DFT results

In9Zn2MgAs3Se12 (P1) / r²SCAN+rVV10 / volume: 29.5 Å³ per atom
CuPtNiFe (Pmmm) / DFT-r2SCAN / volume: 12.5 Å³ per atom
ScTlSe2 (P6_3/mmc) / DFT-HSE06 / volume: 26.2 Å³ per atom
BaCr2VO6 (Cmcm) / r²SCAN+U / volume: 13.9 Å³ per atom
L21 SnTiFe2 / r²SCAN+rVV10 / volume: 13.6 Å³ per atom [observed: volume = 14.01 Å³/atom (diffraction)]
Hg2Pd5Ti (P4/mmm) / DFT-r2SCAN / volume: 16.1 Å³ per atom
HgMg3S4 (P-43m) / DFT-HSE06 / volume: 23.4 Å³ per atom
NaSc2B2O2 (R-3m) / DFT-r2SCAN / volume: 11.0 Å³ per atom
ThZnN2 (P4/mmm) / DFT-HSE06 / volume: 13.5 Å³ per atom
Nd14Bi6O15 (P-4m2) / r²SCAN+rVV10 / volume: 21.5 Å³ per atom
Nb3ScO6 (P6_322) / DFT-r2SCAN / volume: 12.1 Å³ per atom
SrCd2Sb2 (P-3m1) / r²SCAN+rVV10 / volume: 30.2 Å³ per atom [observed: volume = 30.04 Å³/atom (diffraction)]
SbSe2 (P-3m1) / r²SCAN+rVV10 / volume: 26.5 Å³ per atom
In8Au5Cs2 (P-3m1) / DFT-r2SCAN / volume: 29.8 Å³ per atom
Bi12WMo3Te2O36 (P1) / DFT-r2SCAN / volume: 13.5 Å³ per atom
La7Po8 (Fm-3m) / r²SCAN+rVV10 / volume: 37.9 Å³ per atom
Re4TbGe2 (Cmmm) / DFT-r2SCAN / volume: 17.3 Å³ per atom
PbSbS2F (C2/m) / HSE06+D3 / volume: 22.0 Å³ per atom
BePO2N (P2_1) / DFT-r2SCAN / volume: 10.1 Å³ per atom
modderite (CoAs) / DFT-r2SCAN / volume: 13.2 Å³ per atom [observed: volume = 13.52 Å³/atom (diffraction)]
In4ZnHgIr2 (P4_2/m) / DFT-HSE06 / volume: 21.7 Å³ per atom
Ta4SnO11 (P2/c) / DFT-HSE06 / volume: 12.6 Å³ per atom
Ga6Rh (Ccce) / DFT-r2SCAN / volume: 16.7 Å³ per atom
Zr3RuRhPtIn3 (P-6) / DFT (LDA) / volume: 18.1 Å³ per atom